Calculations on Cu (Fm-3m) (-0.8% uniaxial strain along [110]) with DFT (PBEsol) yield a V/N of 11.3 Å^3/atom. In the lab, unstrained Cu (Fm-3m) shows a volume of 11.58 Å³/atom (diffraction).
With rigid-ion Morse (force field), we obtain for O6SnTiZn2 (R3) a V/N of 10.6 Å^3/atom.